BaCu3O4 [Cmmm], +2.25% [001] uniaxial strain, lateral dimensions fixed | PBEsol+DMFT | calculated energy gap 0.00 eV
Pb2Zn2SeTe3 [P3m1] | r2SCAN-L | harmonic average of the effective mass of holes over crystal directions 0.415 m₀
Hg2Zn4SeTe5 [P3m1] | PET-OMAD-S+D3(BJ) (machine-learned potential) | atomic volume 28.0 Å3/atom
NiPtBi3 [P21/m], pressurized to 2 GPa | r2SCAN+rVV10 | electronic density of states near the Fermi level (within about 0.2 eV) 0.457 states/eV per atom
NbAl6 [C2/m], -1.6% uniaxial strain along [001] | r2SCAN+SOC | electronic density of states near the Fermi level (within about 0.2 eV) 0.466 states/eV per atom
C16H11BrO [P21/c], pressurized to 3 GPa | HSE06+D3 | calculated Eg (direct) 2.499 eV | harmonic average of the effective mass of holes over crystal directions 2.535 m₀
Ba2TiGeO6 [P4/mmm] | evGW0@PBEsol | strong-absorption edge at α = 10 × 10⁴ cm⁻¹ 5.075 eV | optical reflectivity at a wavelength of 589 nm 13.38 % | index of refraction at 589 nm 2.153 | Im(ñ) at 589 nm 0.000 | index of refraction at 193 nm 1.784 | Im(ñ) at 193 nm 1.218
C12Cl8N4S2 [C2/m], pressurized to 3 GPa | HSE06+D3 | longest N–X distance (X = first-shell neighbor) 1.443 Å | relative volume variation -16.33 %
In3S4 [Fd-3m] | DFT-r2SCAN | atomic volume 24.1 Å3/atom [experimental value: volume 22.02 Å³/atom (diffraction)]
Li2NiBr5 [Cm] | MACE-MPA-0 (machine-learned potential) | E_f -1.03 eV/atom
alpha-WCl6, under +4.5% shear between [1-100] and [11-20] | HSE06+D3 | nearest-neighbor distance averaged over all atoms 2.280 Å | d_min(Cl–first shell) 2.279 Å | longest Cl–X distance (X = first-shell neighbor) 2.281 Å
ReCl6 [P-31m] | r2SCAN+rVV10 | electronic density of states near the Fermi level (within about 0.2 eV) 0.488 states/eV per atom | spin polarisation near the Fermi level 99.74 % | maximum spin magnetic moment on a single atom 0.933 μ_B
Ba2BiTaO6 [R-3], pressurized to 2 GPa | GW (G₀W₀@PBEsol) | strong-absorption edge at α = 10 × 10⁴ cm⁻¹ 4.130 eV | optical reflectivity at a wavelength of 589 nm 15.04 % | index of refraction at 589 nm 2.267 | Im(ñ) at 589 nm 0.000 | index of refraction at 193 nm 2.662 | Im(ñ) at 193 nm 1.424
GdRhGa [P-62m] | DFT-PBEsol | atomic volume 18.7 Å3/atom
Zr6CSn [R-3] | DFT-PBEsol | E_f -0.41 eV/atom
PdGaCl6 [P-1] | PET-MAD-S 1.6 (machine-learned potential) | E_f -0.82 eV/atom
PbHg3STe3 [R3m] | DFT-HSE06 (remark: doubtful: it includes the strain energy of another functional's geometry) | E_f -0.20 eV/atom
Mg2BeS2Te [Cmc21] | DFT-HSE06 | calculated energy gap 3.95 eV
YZrTiNi9 [R3m], -1% (0001) biaxial strain | DFT-r2SCAN | lattice constant a 4.752 Å | c 23.64 Å | mass per unit volume 8.149 g/cm3 | nearest-neighbor distance averaged over all atoms 2.455 Å | d_min(Ti–first shell) 2.668 Å | longest Ti–X distance (X = first-shell neighbor) 3.220 Å
KO2I [C2/c] | AM05 | average electron effective mass 0.96 m₀
beta-Sn [I41/amd], +2.4% [001] uniaxial strain, lateral dimensions fixed | DFT-PBEsol | calculated energy gap 0.00 eV [experimental value: unstrained Sn (I41/amd): band gap 0 eV (a metal, no gap)]
Pd8In [I4/mmm] | optB86b-vdW | electronic density of states near the Fermi level (within about 0.2 eV) 1.173 states/eV per atom
W2Fe6SiGe3 [I4mm] | MVS | calculated energy gap 0.00 eV
MgAu4In2 [I4/mmm] | DFT-PBEsol | atomic volume 19.7 Å3/atom